Li5Ge3Sb (Amm2)
functional: r²SCAN
ratio of the second-greatest to the greatest of the three principal plasma energies: 0.99
share of sunlight that a flat surface absorbs: 29 %
transmittance of daylight through a film 10 nm thick: 44 %
plasmonic quality −ε1/ε2 at 633 nm: 2.17
reflectance at 633 nm: 68 %
contrast of the reflectance between polarisations at 633 nm: 64 points

hexagonal AlBO₃ (P6₃22)
functional: GW (G0W0 from r2SCAN)
computed band gap: 6.92 eV

cubic TiNi₃H (Pm3̄m)
functional: r²SCAN
net moment: 0.19 μB per atom

monoclinic Ga₂Nb₄O₁₃ (C2/m)
functional: r²SCAN
energy of formation: -2.67 eV per atom

monoclinic Sr₂CeHfO₆ (P2₁/c)
functional: r²SCAN
net moment: 0.00 μB per atom

hexagonal GdTa₃O₆ (P6₃22)
functional: HSE06, on the structure from r2SCAN, of the electrons alone, at long wavelengths
birefringence in HSE06: 0.904
refractive index in HSE06: 2.705

Y2CuSi3 (P-6m2), spin-orbit: if heavy
functional: isotropic Eliashberg theory in r2SCAN
superconducting temperature by isotropic Eliashberg theory: 0.6 K

wurtzite CdS (101̄0) (P6₃mc)
functional: r2SCAN+rVV10
ionization potential: 6.21 eV
experiment: CdS (P63mc): ionisation energy 7.21 eV

orthorhombic Ba₁₀Mg₂Al₂RuTa₂W₃O₃₀ (Immm)
functional: r2SCAN+U
density: 7.55 g/cm³

KTa2RuTe3 (P21/m)
functional: r2SCAN, from the Fermi surface
mean plasma frequency: 1.52 eV

LiAl3SiAs2 (P3m1), carriers: holes
functional: PBEsol, with HSE06's band energies
acoustic phonons' share of the holes' resistance, to the nearest 5%: 10 %
holes' density-of-states mass on HSE06's bands: 0.65 mₑ

rhombohedral GaGe₂Si₄As (R3m)
functional: Boltzmann equation in r2SCAN
share of the lattice thermal conductivity that is tunnelling between modes at 300 K by the Boltzmann equation in r2SCAN: 0.72 %
ratio of the best direction's lattice thermal conductivity to the worst's at 300 K by the Boltzmann equation in r2SCAN: 1.65
lattice thermal conductivity in its worst direction at 300 K by the Boltzmann equation in r2SCAN: 30.18 W/(m K)
mean width of the phonons, as a share of their frequency, at 300 K by the Boltzmann equation in r2SCAN: 0.35 %
mean lattice thermal conductivity in r2SCAN at 300 K: 43.2 W/(m K)

monoclinic Ti₃W₂ReSi₁₂ (P2)
functional: r²SCAN
energy of formation: -0.41 eV per atom

hexagonal RbAg₂Au₃ (101̄0) (P6/mmm)
functional: r²SCAN
surface energy: 0.60 J/m²

trigonal LiZrSe₂ (101̄3) (P3̄m1)
functional: r²SCAN
work function: 3.35 eV

tetragonal Ir₂Al₃ (I4/mmm)
functional: r²SCAN
remark: the magnetic order is undecided
largest atomic moment: 0.33 μB
magnetisation: 0.00 T
size of the spin polarisation at Fermi level: 0.00 %
lead of parallel spins over the best other order: -1 meV per magnetic atom

LiSc2HfO2N2 (R-3m)
functional: r2SCAN+rVV10
energy of formation: -2.70 eV per atom

hexagonal ScHfTiB₆ (P6̄m2)
functional: r2SCAN+rVV10
bulk modulus: 238 GPa

ScOBr (I4/m)
functional: r2SCAN+rVV10
energy of formation: -3.01 eV per atom

monoclinic Cu₂Ta₄O₁₁ (P2₁)
functional: r2SCAN+U
net moment: 0.00 μB per atom

tetragonal Pb₈Bi (I4/mmm)
functional: r²SCAN
bulk modulus: 45 GPa

Ca6Ti3Ta5N14 (R-3m)
functional: r²SCAN
bulk modulus: 220 GPa

monoclinic Si₂TeS₃ (100) (C2)
functional: r²SCAN
remark: may be polar
surface energy: 0.59 J/m²

hexagonal Hg₃Zn₄Se₇ (P6₃), temperature: 900, bands: hse06, carriers: electrons, doping: 19
functional: r2SCAN's bands fitted to HSE06's (with spin-orbit coupling)
band gap of the bands used, in HSE06 with spin-orbit coupling: 1.06 eV

YInN2 (R-3m), carriers: electrons
functional: PBEsol, with HSE06's band energies
electron mobility from full matrix elements, along the best axis: 960 cm²/(V s)
electron mobility in the basal plane, where the crystal is tetragonal, trigonal or hexagonal: 960 cm²/(V s)
electron mobility along c: 960 cm²/(V s)
weighted electron mobility, the mobility times the density-of-states mass to the power 3/2: 89 cm²/(V s)
momentum relaxation time of electrons: 120 fs
size of the Seebeck coefficient with 10¹⁸ electrons per cm³, by that model: 240 μV/K

trigonal Ta₂VMn₃ (011̄2) (P3̄m1), no spin
functional: r²SCAN
surface energy: 3.28 J/m²

orthorhombic NiBe₃ (Immm)
functional: r²SCAN
bulk modulus: 162 GPa

tetragonal Mg₃₀FeVO₃₂ (P4/mmm)
functional: r2SCAN+U
shear modulus: 130 GPa
Young's modulus: 310 GPa

rhombohedral KMgBr₃ (R3̄)
functional: r²SCAN
volume: 31.9 Å³ per atom

rhombohedral Cu₃TaTe₃S (R3m), temperature: 300
functional: Boltzmann equation in PET-MAD, on a structure that the potential relaxed and DFT didn't
share of the lattice thermal conductivity that is tunnelling between modes at 300 K by the Boltzmann equation in a learned potential: 0.96 %
share of the heat-carrying phonons' scattering that is by four-phonon collisions at 300 K by the Boltzmann equation in a learned potential: 12.9 %
free path beyond which half of the heat is carried at 300 K by the Boltzmann equation in a learned potential: 106.8 nm
lattice thermal conductivity along a at 300 K by the Boltzmann equation in a learned potential: 4.93 W/(m K)
lattice thermal conductivity along b at 300 K by the Boltzmann equation in a learned potential: 4.93 W/(m K)
lattice thermal conductivity along c at 300 K by the Boltzmann equation in a learned potential: 5.03 W/(m K)

monoclinic Ac₂BeO₄ (P2₁/c)
functional: HSE
computed least direct gap: 5.48 eV
computed band gap with spin-orbit coupling: 5.39 eV

Ba2DyBiO6 (R-3)
functional: HSE
volume: 15.7 Å³ per atom
experiment: Ba2DyBiO6 (Fm-3m): volume 15.81 Å³/atom (diffraction)